First-principles data

compound & symmetry & experiment & functional & bulk modulus B0 [GPa] \\
\hline
L12 ScIr₃ & - & - & revPBE & 235 \\
4H-SnS₂ & #186 & SnS2 (berndtite, P-3m1): bulk modulus 29 GPa (single crystal, linear P-V fit to 5 GPa, static compression) & PBE+D3(BJ) & 35 \\
SnSi₄C₅ & #156 & - & GFN1-xTB (tight binding) & 199 \\
ZrGeO4 & I-4m2 & ZrGeO4 (I41/a): bulk modulus 238 GPa (high-pressure angle-dispersive powder X-ray diffraction) & DFT (PBEsol) & 180 \\
calcium lanthanum bismuth oxide CaLaBi₂O₆ & #225 & - & DFT (PBE) & 112 \\
indium carbide InC & #225 & - & DFT (PBEsol) & 144 \\
rock-salt ScN & - & bulk modulus 221 GPa (powder, synchrotron XRD in a diamond anvil cell to 53.9 GPa) & PET-OMat-S (machine-learned potential) & 196 \\
molybdenum aluminum boride MoAlB₃ & #8 & - & SevenNet-0 (machine-learned potential) & 204 \\